First-principles data

crystal & space group & system & method & remark & result & lab value \\
\hline
LiH (lithium hydride) & Fm-3m, #225 & nickel substituting for lithium, 3.7% Ni & AM05 & - & net spin moment of the cell 1 μB; largest spin moment on one atom 0.668 μB & - \\
Zn3SSe2 (11-20) surface & P3m1, #156 & 4.0 Å film & LDA & doubtful: it includes the strain energy of another functional's geometry & surface energy 0.51 J/m2 & - \\
Ga5N2PSbAs & Cm, #8 & - & SevenNet-l3i5 (machine-learned potential) & - & volume 18.4 Å³/atom & - \\
PbSn2SSe2 & P3m1 & - & MACE-MPA-0 (machine-learned potential) & - & bulk modulus 45 GPa & - \\
TbYFe4 & F-43m, #216 & - & PBEsol & - & largest spin moment on one atom 5.696 μB & - \\
Al (aluminum) & - & (110) surface, 4.3 Å film & PET-OMat-S (machine-learned potential) & - & surface energy 0.97 J/m2 & Al (fcc, Fm-3m): mean surface energy = 1.169 J/m² (polycrystal, ultrasonic measurement) \\
LiNbO2 & P63/mmc & (11-20) surface, 7.2 Å film & HSE06 & - & theoretical band gap 1.01 eV & - \\
TiWTa4Al18 & Cmmm, #65 & neutral vacant aluminum site (next to 8 Al and 4 Ta), 48-atom cell & PBEsol & - & mean outward shift of the defect site's first shell of neighbours -0.059 Å; largest shift of a host atom 0.143 Å & - \\
orthorhombic tungsten semicarbide & - & neutral vacant carbon site, 24-atom cell & r2SCAN & - & density of states within about 0.4 eV of the Fermi level 0.452 states/eV per atom & - \\
SiC (silicon carbide) & Pmma, #51 & - & PBEsol & - & lattice constant a 2.993 Å; lattice constant b 3.108 Å; lattice constant c 9.132 Å & - \\
Ga2Al2P3N & I-42m, #121 & - & PET-OMat-S (machine-learned potential) & - & shear modulus (Hill average) 57.00 GPa; Young's modulus (Hill average) 142.0 GPa; highest zone-centre vibration of the computed cell 553.6 cm⁻¹; energy of mixing from GaAlP2 and GaAlN2 in the P-4m2 structure 124.0 meV/atom & - \\
bcc indium (111) surface & - & 5.5 Å film & PBE & doubtful & density of states at the Fermi level 0.546 states/eV per atom & - \\
HfPtSi & Pnma, #62 & neutral vacant silicon site, 24-atom cell, from the pure elements & PBEsol & - & defect formation energy 3.00 eV & - \\
cubic aluminum nitride & F-43m, #216 & sulfur substituting for nitrogen, 1 in 27 & AM05 & doubtful & net spin moment of the cell 0.002 μB; largest spin moment on one atom 0.000 μB & - \\
PbBr2 & P63mc & sheet, 2 layers & HSE03 & - & theoretical smallest direct gap 3.415 eV & bulk PbBr2 (Pnma): band gap = 4.1 eV (8 K, two-photon excitation spectroscopy) \\
ordered Sn0.5Si0.5C & P3m1, #156 & gallium substituting for silicon (site 4 of 4), 25% Ga & PBE & - & theoretical widest gap near the Fermi level 0.824 eV; theoretical gap between filled and empty levels 0.000 eV & - \\